Simulation summary

[r2SCAN+D3(BJ)] Ba1 Br2 O4 (Ccce, #68): hole mass (harmonic mean over directions) = 1.858 m_e
[GGA-PBEsol] Bi3 Ca2 Pt1 (R32, #155): density of states within about 0.4 eV of the Fermi level = 0.474 states/eV per atom, shear modulus (Hill average) = 12.02 GPa, Young's modulus (Hill average) = 33.30 GPa, highest zone-centre vibration of the computed cell = 191.6 cm⁻¹, Poisson's ratio (Hill average) = 0.386, longitudinal speed of sound in a polycrystal = 2.703 km/s
[HSE] Au1 Cu1 F6 (R-3, #148): computed band gap = 0.42 eV
[PET-OMAD-S (machine-learned potential)] CuAl2AsS2 (I-4m2), on the lattice of CuGa2AsS2: lowest optical phonon at the zone centre (negative if imaginary) = 75.11 cm⁻¹
[HSE] Ga2At3 (I41/amd): volume = 37.7 Å³ per atom
[MACE-MPA-0+D3(BJ) (machine-learned potential)] Li1 S2 Y1 (I41/amd, #141): formation energy = -2.00 eV per atom
[vdW-DF2] MgPt3 (Fmmm): density of states within about 0.4 eV of the Fermi level = 1.052 states/eV per atom, highest zone-centre vibration of the computed cell = 218.2 cm⁻¹
[GGA-PBEsol] F6 Sn1 Zr1 (R-3, #148): static dielectric constant = 13.8
[rVV10] Hf1 Se2 Te2 Zr1 (P-3m1, #164), under biaxial strain of +1% in the (0001) plane, other dimensions fixed: lowest optical phonon at the zone centre (negative if imaginary) = 20.99 cm⁻¹
[GGA-PBEsol] M'-type GdTaO4: lattice constant a = 5.149 Å, lattice constant b = 5.474 Å, lattice constant c = 5.331 Å, density = 8.956 g/cm³, mean distance to the nearest neighbour = 1.981 Å, β of the conventional cell = 96.95 ° [observed: a = 5.17 Å (on the paper's own axes)]
[r²SCAN] Ac3 Br1 O4 (P4/mmm, #123): formation energy = -3.49 eV per atom
[BLYP] Al1 As1 Ga2 P2 (I-4m2, #119): hole mass (harmonic mean over directions) = 0.221 m_e
[HISS] Ag1 Ca1 Si2 Zn1 (I-4m2, #119): density of states within about 0.2 eV of the Fermi level = 0.144 states/eV per atom
[HSE] fct FePt: density of states within about 0.2 eV of the Fermi level = 0.425 states/eV per atom, spin polarisation near the Fermi level = -49.62 %, largest spin moment on one atom = 3.515 μB [observed: ordered moment = 2.8 μB (for Fe, by neutron diffraction, on a bulk sample)]
[HSE] Al1 Ca1 Ir2 Ta1 (I-4m2, #119): density of states within about 0.2 eV of the Fermi level = 0.473 states/eV per atom, shear modulus (Hill average) = 41.22 GPa, Young's modulus (Hill average) = 113.1 GPa, elastic constant C11 = 186.6 GPa, elastic constant C12 = 121.8 GPa, elastic constant C13 = 119.4 GPa
[GGA-PBEsol] Ge1 Ir1 Ru1 (P-62m, #189) (remark: doubtful: the cell is unstable against strain in DFT): elastic constant C11 = 174.6 GPa, elastic constant C12 = 446.9 GPa, elastic constant C13 = 184.8 GPa, elastic constant C33 = 342.7 GPa, elastic constant C44 = 80.65 GPa
[PET-MAD-S 1.6 (machine-learned potential)] Ga1 Pt1 Ti6 (Pm-3, #200): bulk modulus = 129 GPa
[r²SCAN] Al3 B1 N3 P1 (P3m1, #156) (remark: without LO-TO splitting): highest zone-center phonon frequency = 905 cm⁻¹
[optPBE-vdW] Cd2 Mg3 Rh1 (P4/mmm, #123): formation energy = -0.29 eV per atom
[HSE] In2 P2 S2 Se3 Te3 (P1, #1) (remark: doubtful: it includes the strain energy of another functional's geometry): energy of mixing from InPSSe3 and InPSTe3 in the P1 structure = 6.708 meV/atom
[GGA-PBEsol] Mg3 Se7 Zn4 (R3m, #160): mean electron effective mass = 0.13 electron masses
[LDA] Ca2 Cs1 K1 Sb2 (P4mm, #99): mean electronic relative permittivity = 6.494, long-wavelength refractive index (mean over directions) = 2.548
[WC] BaSrAlTaO6 (F-43m) (remark: doubtful: it includes the strain energy of another functional's geometry): energy of mixing from Sr2AlTaO6 and Ba2AlTaO6 in the Fm-3m structure = 6.955 meV/atom
[GGA-PBEsol] Cs2GeCl6 (Fm-3m): static dielectric constant = 5.9
[r²SCAN] Sc2InN3 (I4/mmm), at 20 GPa: volume = 11.0 Å³ per atom
[HSE] La1 O2 (Immm, #71): computed smallest direct gap = 4.582 eV
[PET-MAD-S 1.6 (machine-learned potential)] Ge1 V1 (P213, #198): lowest optical phonon at the zone centre (negative if imaginary) = 120.2 cm⁻¹
[r2SCAN+rVV10] As2 F2 O6 Ti1 (P-3, #147) (remark: doubtful: it includes the strain energy of another functional's geometry): formation energy = -2.11 eV per atom
[rVV10] Br1 Cl1 N1 (P-1, #2), biaxial ε_∥ = +2.4%, (100) plane: energy relative to the unstrained cell = 1.362 meV/atom, mean in-plane stress, positive in tension = 0.324 GPa
[r2SCAN+D3(BJ)] S2 Se2 Sn1 Ti1 (Pm, #6), at 6 GPa: lattice constant a = 5.480 Å, lattice constant b = 3.528 Å, lattice constant c = 6.268 Å, density = 5.326 g/cm³, mean distance to the nearest neighbour = 2.480 Å, shortest distance from Sn to its first shell of neighbours = 2.526 Å
[GGA-PBEsol] Hf1 N2 O1 Ti1 (I4mm, #107), under biaxial strain of +1.6% in the (110) plane, other dimensions fixed (remark: doubtful): mean electronic relative permittivity = 7.378, long-wavelength refractive index (mean over directions) = 2.716
[r²SCAN] O6 Pb1 Sn2 (Cm, #8): hole mass (harmonic mean over directions) = 2.452 m_e, highest zone-centre vibration of the computed cell = 734.1 cm⁻¹, energy of mixing from PbO2 and SnO2 in the C2/m structure = 9.107 meV/atom